{"formula": "α-GeTe", "sg": "R3m", "case": "(11-20) surface, 8.4 Å film", "xc": "GGA-PBEsol", "conduction band minimum below the vacuum level [eV]": 4.09, "measured": "GeTe (R3m): electron affinity = 4.2 eV (2e+20 carriers per cm³, from Al-Al2O3-GeTe junction, tunnelling)"}
{"formula": "monoclinic Se4 Ti1 Zr1", "sg": "#10", "case": "two-dimensional structure, thickness of 2 layers", "xc": "LDA", "workfunction [eV]": 5.52}
{"formula": "zinc-blende ZnS", "sg": "F-43m", "xc": "r2SCAN+D3(BJ)", "volume per atom [Å³/atom]": 19.1, "measured": "volume = 19.84 Å³/atom (diffraction)"}
{"formula": "rhombohedral Pb1 Se1 Sn1 Te1(112̄0) surface", "sg": "#160", "case": "4.4 Å thin film", "xc": "HSE06@PBE", "calculated direct gap E_g,dir [eV]": 1.759}
{"formula": "Fe1 Ni1", "case": "(110)-oriented film, around 9 Å thick, {100} surface in the parent cubic setting", "xc": "GGA-PBEsol", "density of electronic states g(E) within roughly 0.2 eV on either side of the Fermi level [states/eV per atom]": 0.860, "maximum site-projected spin moment [μB]": 2.958}
{"formula": "ZnO", "sg": "P42/mnm", "case": "(100) surface, 8.4 Å film", "xc": "HSE06@PBE", "calculated energy band gap [eV]": 2.79, "measured": "bulk ZnO (adamantine, P63mc): band gap = 3.3 eV (300 K)"}
{"formula": "triclinic Ge5 Si7", "sg": "#1", "case": "Al_{Ge} center (site 5 of 5), 1-in-10 replacement", "xc": "r²SCAN", "calculated largest energy gap near the Fermi level [eV]": 0.581, "calculated E_LUMO − E_HOMO [eV]": 0.000}
{"formula": "TiO2(B)", "sg": "C2/m", "case": "(100) surface, 11.8 Å film", "xc": "GGA-PBE", "E_surf [J/m^2]": 0.69, "measured": "TiO2 (rutile, P42/mnm): mean surface energy = 2.2 J/m² (anhydrous surface)"}